Computed values

NaScS2 [R-3m], Br substituting for S, 1 in 14 by DFT (PBEsol) → calculated largest energy gap near the Fermi level 1.740 eV, calculated energy of the lowest unoccupied state relative to the highest occupied state 0.000 eV
Al2Ga3In3Sb8 [Cm], neutral interstitial fluorine atom, 48-atom supercell by hybrid DFT (HSE06) → calculated largest energy gap near the Fermi level 0.420 eV, calculated energy of the lowest unoccupied state relative to the highest occupied state 0.000 eV
ordered Mg0.25Zn0.75S [P3m1] by hybrid DFT (HSE06) → calculated largest energy gap near the Fermi level 3.471 eV, calculated energy of the lowest unoccupied state relative to the highest occupied state 3.471 eV [experiment: Mg0.25Zn0.75S (alloy, P63mc): band gap 3.95 eV (film, 300 K, optical transmission)]
wurtzite BP, tin-on-boron substitution, 2.78% Sn doping by hybrid DFT (HSE06) → calculated largest energy gap near the Fermi level 1.598 eV, calculated energy of the lowest unoccupied state relative to the highest occupied state 0.000 eV [experiment: undoped BP (F-43m): band gap 2.0 eV (300 K)]
Al2O3 [Pm] by DFT-LDA → calculated largest energy gap near the Fermi level 4.419 eV, calculated energy of the lowest unoccupied state relative to the highest occupied state 4.419 eV [experiment: Al2O3 (R-3c): band gap 8.8 eV]
KAsSe2 [Cc] by B1WC → calculated largest energy gap near the Fermi level 2.396 eV, calculated energy of the lowest unoccupied state relative to the highest occupied state 2.396 eV
MnCu2SiSe4 [Pmn2_1], palladium-on-copper substitution, 1 out of 8 by hybrid DFT (HSE06) → calculated largest energy gap near the Fermi level 1.036 eV, calculated energy of the lowest unoccupied state relative to the highest occupied state 1.036 eV, net spin magnetisation per cell 19 μ_B, largest local spin magnetic moment μ_spin 4.546 μ_B
RuPS [P2_1/c], tellurium-on-sulfur substitution, 1 out of 12 by r²SCAN+rVV10 → calculated largest energy gap near the Fermi level 0.598 eV, calculated energy of the lowest unoccupied state relative to the highest occupied state 0.598 eV
Al2Ga3InN6 [P3m1] by revTPSS → calculated largest energy gap near the Fermi level 0.896 eV, calculated energy of the lowest unoccupied state relative to the highest occupied state 0.896 eV
Hg3Cd3S4Se2 [P3m1], neutral selenium vacancy (next to 4 Hg), 36-atom supercell by hybrid DFT (HSE06) (remark: doubtful) → calculated largest energy gap near the Fermi level 1.402 eV
CrScNa2O4 [P2/m], tin-on-chromium substitution, 1 out of 4 by DFT-LDA → calculated largest energy gap near the Fermi level 0.573 eV, calculated energy of the lowest unoccupied state relative to the highest occupied state 0.110 eV
In2S3, bromine-on-sulfur substitution (site 3 of 3) in a sheet, 1 out of 12 by HSE12 → calculated largest energy gap near the Fermi level 2.676 eV, calculated energy of the lowest unoccupied state relative to the highest occupied state 0.000 eV
BaSb2P [C2/m] by hybrid DFT (HSE06) → calculated largest energy gap near the Fermi level 0.326 eV, calculated energy of the lowest unoccupied state relative to the highest occupied state 0.326 eV
Mg3HgS4 [Pmn21], I substituting for S (site 1 of 3), 1 in 16 by hybrid DFT (HSE06) → calculated largest energy gap near the Fermi level 2.490 eV, calculated energy of the lowest unoccupied state relative to the highest occupied state 0.000 eV
ilmenite SnZnO3 by hybrid DFT (HSE06) → calculated largest energy gap near the Fermi level 3.420 eV, calculated energy of the lowest unoccupied state relative to the highest occupied state 3.420 eV [experiment: optical gap 3.7 eV (at an unstated temperature, by optical absorption)]
MgO2 [Pa-3], Al substituting for Mg, 1 in 16 by r²SCAN+D3(BJ)-ATM → calculated largest energy gap near the Fermi level 3.304 eV, calculated energy of the lowest unoccupied state relative to the highest occupied state 0.000 eV [experiment: MgO2 (Pa-3): optical gap 4.41 eV (nanostructure, UV-Vis absorption)]
Mo2NaK3O8 [P-3m1], sulfur-on-oxygen substitution (3-fold site), 1 out of 24 by r²SCAN+D3(BJ) → calculated largest energy gap near the Fermi level 3.867 eV, calculated energy of the lowest unoccupied state relative to the highest occupied state 3.867 eV
α-Ga2O3 [R-3c], Hf substituting for Ga, 3.57% Hf by hybrid DFT (HSE06) → calculated largest energy gap near the Fermi level 4.363 eV, calculated energy of the lowest unoccupied state relative to the highest occupied state 0.000 eV [experiment: undoped Ga2O3 (α, corundum, R-3c): band gap 5.1 eV]
chalcopyrite MgSiAs2 [I-42d], copper-on-magnesium substitution, 1 out of 16 by hybrid DFT (HSE06) → calculated largest energy gap near the Fermi level 1.178 eV, net spin magnetisation per cell 1 μ_B, largest local spin magnetic moment μ_spin 0.206 μ_B [experiment: undoped MgSiAs2 (I-42d): band gap 1.83 eV]
Ba2Ca2PBiO [I4mm], neutral phosphorus vacancy, 35-atom supercell by hybrid DFT (HSE06) → calculated largest energy gap near the Fermi level 0.294 eV, calculated energy of the lowest unoccupied state relative to the highest occupied state 0.000 eV
Ga3In3S2Te4 [Cm] by DD-r²SCANH → calculated largest energy gap near the Fermi level 1.972 eV, calculated energy of the lowest unoccupied state relative to the highest occupied state 1.972 eV
AlInSc2N4 [Cmmm], calcium-on-scandium substitution, 1 out of 8 by revTPSS → calculated largest energy gap near the Fermi level 1.164 eV, calculated energy of the lowest unoccupied state relative to the highest occupied state 0.000 eV
Ag2GeSSe2 [Cmc21], Si substituting for Ge, 1 in 6 by hybrid DFT (HSE06) → calculated largest energy gap near the Fermi level 1.195 eV, calculated energy of the lowest unoccupied state relative to the highest occupied state 1.195 eV
cubic La2O3 [Ia-3] by DD-r²SCANH → calculated largest energy gap near the Fermi level 5.849 eV, calculated energy of the lowest unoccupied state relative to the highest occupied state 5.849 eV [experiment: La2O3 (C-form, Ia-3): optical gap 5.6 eV (film, onset of strong absorption, UV absorption edge)]